Experimentally, GeO2 (P42/mnm) has a volume of 9.20 Å³/atom (diffraction). rutile GeO2 (P42/mnm) was studied in PBE+D3(BJ), where its volume equals 9.6 Å³/atom.

SrGaGeH (P3m1) was studied in PET-OMAD-S (machine-learned potential), where its volume equals 18.5 Å³/atom.

In experiments on CdSe (P63mc), the volume is 28.05 Å³/atom (diffraction). cubic cadmium(II) selenide (F-43m) was studied in bond-order (force field), where its volume equals 27.6 Å³/atom.

Within PET-OMAD-S+D3(BJ) (machine-learned potential), zinc-blende BeSe (F-43m) is found to have a volume of 16.3 Å³/atom.